Calculated properties

YKP2S6 (P21, monoclinic) was studied in r²SCAN, where its crystal density equals 2.64 g/cm3, its formation energy with respect to competing phases equals -11 meV per atom and its cohesive energy (E_coh) equals 4.08 eV per atom.
Zn2SrP2 (P-3m1, trigonal) was studied in evGW0 from PBE, where its minimum direct band gap (evGW0) equals 1.86 eV. Experimentally, it has a smallest direct gap of 1.89 eV (powder, diffuse reflectance).
Within r²SCAN+rVV10, Cu4TlBr5 (P3m1, trigonal) is found to have a bulk modulus B0 of 42 GPa.
Within r²SCAN+U+rVV10, Fe2CaBr6 (Pnnm, orthorhombic) is found to have a magnetic moment of 0.0 μB per atom.
Within PBE against the same mixture, Hf2Pd3 (P4/mmm) (compare: mixture) is found to have a ΔE_PBE vs. competing-phase mixture of 97 meV per atom.
InCd2AgS4 (Cm, monoclinic) was studied in HSEsol, where its calculated smallest direct gap equals 1.19 eV, its crystal density equals 4.93 g/cm3 and its formation energy with respect to competing phases equals 24 meV per atom.
Pd2ScLi (Fm-3m, cubic) was studied in r²SCAN, where its volume per atom equals 16 Å³ per atom.
Within r²SCAN+rVV10, Cs2CoO3 (C2/m) is found to have a crystal density of 4.87 g/cm3, a formation energy with respect to competing phases of 35 meV per atom and a cohesive energy (E_coh) of 4.00 eV per atom.